At the PBE level, NiSi (nickel monosilicide) (Pmmn, #59) shows a volume per atom of 11.7 Å³/atom. Experiment gives NiSi (Pnma) a volume of 12.09 Å³/atom (diffraction). At the PBE+D3(BJ) level, Sn4S7Se (Pm, #6) shows a volume per atom of 22.9 Å³/atom. According to MACE-MPA-0 (machine-learned potential), Ga3InN4 (P3m1, #156) (-1.6% axial strain in the [0001] direction) has a volume per atom of 12.5 Å³/atom. At the MACE-MPA-0 (machine-learned potential) level, VTaO5 (Pm, #6) (pressure: 3 GPa) shows a volume per atom of 12.8 Å³/atom. In the lab, VTaO5 (Pnma) at ambient pressure shows a volume of 16.19 Å³/atom (diffraction). According to MACE-MPA-0 (machine-learned potential), ScYTi2O6 (P3m1, #156) has a volume per atom of 11.1 Å³/atom. According to PET-MAD-S 1.6+D3(BJ) (machine-learned potential), Mg2RbCsI6 (P-6m2, #187) has a volume per atom of 39.4 Å³/atom. According to r2SCAN, SnGeO4 (P321, #150) (pressure: 0.5 GPa) has a volume per atom of 20.2 Å³/atom. At the PBE level, WC-type NbN (P-6m2) shows a volume per atom of 10.9 Å³/atom. When it is measured, the volume is 10.44 Å³/atom (diffraction). At the WC level, GaNi2Mg (Fm-3m, #225) shows a volume per atom of 12.6 Å³/atom. At the PBEsol level, AlB3N2P2 (P3m1, #156) shows a volume per atom of 9.9 Å³/atom. According to PBEsol, beta′-ZnCu (biaxial ε∥ = -1.2%, (110) plane) has a volume per atom of 12.2 Å³/atom. In experiments on unstrained ZnCu (Pm-3m), the volume is 12.77 Å³/atom (diffraction). At the r2SCAN level, Mo7Nb (C2/m, #12) shows a volume per atom of 16.0 Å³/atom. According to r2SCAN, Ta2PbSrO6 (Fm-3m, #225) has a volume per atom of 13.2 Å³/atom. According to PBEsol, Zr2GaTlO6 (Amm2, #38) has a volume per atom of 14.3 Å³/atom. According to PET-OMAD-S (machine-learned potential), Pt2PbS2Te (P-4m2, #115) (biaxial ε∥ = -0.8%, (100) plane) has a volume per atom of 23.7 Å³/atom. At the r2SCAN level, InAl3Mg10 (Cm, #8) shows a volume per atom of 21.5 Å³/atom. According to SevenNet-0 (machine-learned potential), NiFe2CrTi4 (R3m, #160) has a volume per atom of 13.3 Å³/atom. According to non-SCC DFTB+LJ (tight binding), SiC7 (P-43m) (+1% biaxial strain in the (001) plane) has a volume per atom of 7.4 Å³/atom. According to PBEsol, GaAl2InN3Sb (P1, #1) has a volume per atom of 15.5 Å³/atom. According to GFN1-xTB (tight binding), GaB3N2P2 (Cm, #8) has a volume per atom of 10.7 Å³/atom. According to r2SCAN, Zn2Hg2SnS5 (Imm2, #44) has a volume per atom of 23.8 Å³/atom. At the GFN1-xTB (tight binding) level, ScGa3O6 (Cm, #8) shows a volume per atom of 10.8 Å³/atom. At the GFN1-xTB (tight binding) level, AlGaInP3 (Cm, #8) (biaxial ε∥ = +1.5%, (100) plane) shows a volume per atom of 23.5 Å³/atom. At the PBE level, NaLiTa2O6 (Amm2) shows a volume per atom of 12.6 Å³/atom.